| compound | symmetry | experiment | theory | result |
|---|---|---|---|---|
| Sr2FeAl3O8 | No. 4 | - | r2SCAN+U | second-order elastic constant C46 1.0 GPa |
| CaCuO2 | No. 65 | CaCuO2 (P4/mmm): bulk modulus = 96 GPa | DFT (r2SCAN) | shear modulus G 43.2 GPa; elastic modulus 116 GPa; Poisson's ratio 0.35; ρ 4.80 g cm⁻³; bulk modulus 120 GPa; universal anisotropy factor AU 16 |
| NaCaMnH6 | No. 216 | - | DFT (r2SCAN) | ρ 2.27 g cm⁻³ |
| Ba7Bi(BO3)6 | No. 148 | - | hybrid DFT (HSE06) | size of the largest magnetic moment inside any bismuth atomic sphere 0.11 μB |
| CaMgPt2Ga4 | No. 38 | - | DFT (r2SCAN) | absorption cross section per particle volume (C_abs/V) for a small sphere immersed in water, 400 to 700 nm 19 μm²/μm³; absorption cross section per particle volume (C_abs/V) for a small sphere immersed in water, 700 to 1350 nm 5.0 μm²/μm³ |
| Zr5MnFe4 | No. 123 | - | DFT (r2SCAN) | log-log slope of magnetic moment versus volume 1.92; bulk modulus 108 GPa |
| Rb3TlW2S8 | No. 164 | - | r2SCAN+rVV10 shifted to the HSE06 gap | calculated offset of the absorption onset above the band gap 0.20 eV; direct optical absorption onset E_onset at 10 μm⁻¹ 2.60 eV; direct optical absorption coefficient α at λ = 589 nm 0.00 per μm; ideal solar conversion efficiency of a 0.5 micron thick PV cell without phonon-assisted absorption 9.7 % |
| TiPTe | No. 71 | - | DFT (r2SCAN) | reflection dip wavelength λ_dip 740 nm; reflectance R(λ_dip) 46 % |
| YNiRu2B | P4/mmm | - | DFT (r2SCAN) | plasma frequency 4.12 eV; rms Fermi velocity ⟨v_F²⟩^(1/2) 3.71 ×10⁵ m/s; λ × ρ0 12.4 ×10⁻¹⁶ Ω m²; plasma frequency along the direction where it is lowest 2.90 eV; largest intraband plasma frequency 4.61 eV; ρ × λ (best axis) 10.0 ×10⁻¹⁶ Ω m² |
| TlI | Fm-3m | TlI (Pm-3m): volume = 36.99 Å³/atom (diffraction) | r2SCAN+rVV10 | volume 42.0 A^3/atom |
| KZnAs | No. 187 | - | r2SCAN+rVV10 | pressure coefficient of the band gap dE_g/dP 94.1 meV/GPa; calculated dE_g/d ln V -3.17 eV; calculated derivative of the smallest direct gap with respect to ln V -3.64 eV; bulk modulus 33.7 GPa |
| TlBaSeBr | No. 166 | - | r2SCAN+rVV10 shifted to the HSE06 gap | calculated offset of the absorption onset above the band gap 0.17 eV; direct optical absorption onset E_onset at 10 μm⁻¹ 2.92 eV; direct optical absorption coefficient α at λ = 589 nm 0.00 per μm; ideal solar conversion efficiency of a 0.5 micron thick PV cell without phonon-assisted absorption 8.3 % |